Calculated properties

At the r2SCAN+D3(BJ) level, HfS₆Sn₂ (space group P3̄1m, no. 162) shows a VRH shear modulus G of 20.74 GPa, a VRH Young's modulus of 51.94 GPa, a C11 of 126.5 GPa, a C12 of 36.89 GPa and a C13 of 10.27 GPa. At the AM05 level, CrPt₃ (space group P6₃/mmc, no. 194) (++−− spin pattern) shows a highest spin moment of any atom of 2.385 μ_B and an E − E(FM start) of 19.21 meV per Cr atom. Experiment gives CrPt3 (Pm-3m) an ordered moment of 2.22 μB (for Cr, 300 K, ordered alloy). According to HSE06+D3, S₈TiZr₃ (space group R3̄m, no. 166) (pressure: 3 GPa) has a computed Eg (direct) of 0.909 eV. At the PBEsol level, Hf₄MnRu (space group Pmmn, no. 59) shows an enthalpy of formation of -0.30 eV/atom. At the rev-vdW-DF2 level, silver(I) cyanide (space group R3m, no. 160) (-0.5% isotropic strain within the (112̄0) plane) shows a mean atomic volume of 18.4 Å³ per atom. At the r2SCAN level, D023 MnPd₃ (space group I4/mmm, no. 139) ((100) plane strained biaxially by +2%, remaining dimensions unchanged) shows a magnetic moment of 1.26 μB/atom. At the TASK level, elemental sulfur (space group P3₂21, no. 154) (+4.5% isotropic strain within the (112̄0) plane) shows a directionally averaged hole effective mass (harmonic mean) of 1.453 m0. According to r2SCAN, AlCo₆ (space group R3̄, no. 148) (pressure: 3 GPa) has a relative volume variation of -1.593 %. According to MACE-MPA-0 (machine-learned potential), AlBaO₆Ti₂ (space group Cm, no. 8) (+1% [001] uniaxial strain) has a strain-induced change in total energy of 0.931 meV atom⁻¹ and an applied uniaxial stress (σ > 0 for tension) of 2.587 GPa. According to r2SCAN, C₆Ti₅V (space group C2/m, no. 12) ((100) plane strained biaxially by +1.5%, remaining dimensions unchanged) has an average DOS within approximately ±0.4 eV of the Fermi level of 0.248 states/eV per atom, a strain-induced change in total energy of 8.887 meV atom⁻¹ and an average in-plane normal stress (+ tensile, − compressive) of 9.522 GPa. At the SevenNet-0 (machine-learned potential) level, RuIr2AgCu4 (space group R-3m) (remark: without LO-TO splitting) shows a maximum zone-center phonon frequency (no LO-TO splitting) of 206 cm-1. At the PET-MAD-S 1.6 (machine-learned potential) level, GaHg₃Sr₄ (space group Pmm2, no. 25) shows a bulk modulus B0 of 30 GPa. According to N12, AgAu₂CuIn₄Te₈ (space group Amm2, no. 38) has an enthalpy of formation of -0.19 eV/atom. At the EAM (force field) level, Pd₅Pt₃W₄ (space group C2, no. 5) shows a mean atomic volume of 16.1 Å³ per atom. According to optB86b-vdW, AgAu₂In (space group I4/mmm, no. 139) has an average DOS within approximately ±0.2 eV of the Fermi level of 0.319 states/eV per atom and an average band velocity magnitude at EF of 11.86 10⁵ m/s. According to r2SCAN+rVV10, TiIr (space group Pm-3m) (at 12 GPa) has a mean atomic volume of 14.2 Å³ per atom. As measured, TiIr (P4/mmm) at ambient pressure has a volume of 15.21 Å³/atom (diffraction). According to r2SCAN, Fe₂MnPt₉ (space group P4/mmm, no. 123) (remark: not the ground state) has a magnetic moment of 1.20 μB/atom. At the HSE06 level, W2Pt4Ni3 (space group C2/m) (+2.4% uniaxial strain along [100], other dimensions held) shows a computed electronic band gap of 0.00 eV. At the HSE12s+SOC level, FeP₂Ta₆ (space group P6̄2m, no. 189) (shear strain of +1.12% between the [11̄00] and [112̄0] directions) shows an average DOS within approximately ±0.2 eV of the Fermi level of 0.558 states/eV per atom, a strain-induced change in total energy of 0.626 meV atom⁻¹ and a shear component of the stress tensor of 1.214 GPa. According to r2SCAN+SOC, BaMgZn₂ (space group R3m, no. 160) has a computed electronic band gap of 0.00 eV. According to r2SCAN, BCGa₂Nb₄ (space group P312, no. 149) has an enthalpy of formation of -0.60 eV/atom. According to HSEsol, MgNiPt₂ (space group P4/mmm, no. 123) (AFM stacking of FM (001) layers) has a magnetic moment of 0.00 μB/atom. At the LDA level, As₃IrLa₂Rh₄ (space group P4̄m2, no. 115) shows an average DOS within approximately ±0.2 eV of the Fermi level of 0.890 states/eV per atom. At the rev-vdW-DF2 level, InSbSe₄ (space group C2/m, no. 12) shows an average DOS within approximately ±0.2 eV of the Fermi level of 0.471 states/eV per atom.